Calculated properties

* tetragonal Gd2Ag2In (space group #127): HSE volume 24.9 Å³/atom
* MAX-phase Mo2GaC, -0.8% uniaxial strain parallel to [0001]: r²SCAN mean transverse strain 0.372 %
* tetragonal CsMnSb (space group #129): SCAN hole mass (harmonic mean over directions) 0.627 m_e, largest spin moment on one atom 4.227 μB; vs expt.: ordered moment = 4.31 μB (for Mn, at 10 K, by neutron diffraction)
* rhombohedral NbS2 (space group #166), [11-20] axis strained by -3%, remaining dimensions unchanged: SCAN+rVV10 calculated band gap 0.00 eV; vs expt.: unstrained NbS2 (phase not stated): band gap = 0 eV (a metal, no gap)
* trigonal SrBa2Te3 (space group #164), lattice fixed to that of SrPb2Te3: HSE calculated band gap 1.92 eV
* tetragonal CuGa2PS2 (space group #119): PET-MAD-S 1.6 (machine-learned potential) elastic constant C44 50.30 GPa, Poisson's ratio (Hill average) 0.288, longitudinal speed of sound in a polycrystal 5.445 km/s, transverse speed of sound in a polycrystal 2.970 km/s, elastic Debye temperature 368.2 K
* CsNbN2 (space group Fd-3m): LDA volume 21.8 Å³/atom
* trigonal Cs2MoI3Br3 (space group #164), biaxially strained by -2% in the (0001) plane: HSE net moment 0.22 μB/atom
* 1T-NbSe2: MACE-MPA-0 (machine-learned potential) (remark: doubtful: it includes the strain energy of another functional's geometry) energy relative to the trigonal prismatic (2H) structure 29.99 meV/atom
* tetragonal Co4Ga3Sn (space group #123): r²SCAN density of states within about 0.2 eV of the Fermi level 0.543 states/eV per atom
* Cu3ZnAl2 (space group Imma): GGA-PBEsol energy of formation -0.17 eV/atom
* 8H-SiC, biaxially strained by -2.4% in the (11-20) plane: CHGNet 0.3.0 (machine-learned potential) volume 10.3 Å³/atom; vs expt.: unstrained SiC (8-layer polytype, P63mc): volume = 10.34 Å³/atom (diffraction)
* double perovskite Ba2CdWO6 (space group #225): GGA-PBEsol density 7.700 g/cm³, mean distance to the nearest neighbour 2.155 Å, lattice constant a 8.317 Å, mean distance from the W site to its 6 nearest neighbours 1.917 Å
* GaBiTe (space group Pnma): PET-OMat-S (machine-learned potential) (remark: doubtful: it relaxed to a cell whose proportions differ from the given one's by over 8%; without LO-TO splitting) top optical phonon 204 cm-1
* orthorhombic Li2HgBr4 (space group #42): r²SCAN volume 29.3 Å³/atom
* trigonal WHfS2Te2 (space group #164), under 4.5 GPa: rev-vdW-DF2 calculated band gap 0.00 eV
* hexagonal LuNi5 (space group #191): HSE calculated band gap 0.00 eV
* tetragonal Sr2Ag2MnO2Se2 (space group #139): MACE-MPA-0 (machine-learned potential) elastic constant C44 22.59 GPa, Poisson's ratio (Hill average) 0.285, longitudinal speed of sound in a polycrystal 3.982 km/s, transverse speed of sound in a polycrystal 2.185 km/s, elastic Debye temperature 269.6 K
* triclinic FeGe2F6 (space group #2), -3% (001) biaxial strain, out-of-plane dimension fixed: optPBE-vdW largest spin moment on one atom 3.642 μB
* trigonal BaCuSeO6 (space group #149): r²SCAN (remark: doubtful) energy of formation -1.22 eV/atom
* W2Ru3Ni (space group Cm): MACE-MPA-0 (machine-learned potential) lowest optical phonon at the zone centre (negative if imaginary) 57.96 cm⁻¹
* monoclinic Cs2H2Te (space group #15): r²SCAN calculated smallest direct gap 3.288 eV
* Mn2Fe3Pt2Ni (space group Pmm2): GGA-PBEsol (remark: not the ground state) energy of formation -0.02 eV/atom
* Ca2NiAu3Ga4 (space group P-4m2), +3.6% biaxial strain in the (100) plane, other dimensions held: r²SCAN density of states within about 0.2 eV of the Fermi level 0.464 states/eV per atom, mean in-plane stress, positive in tension 6.010 GPa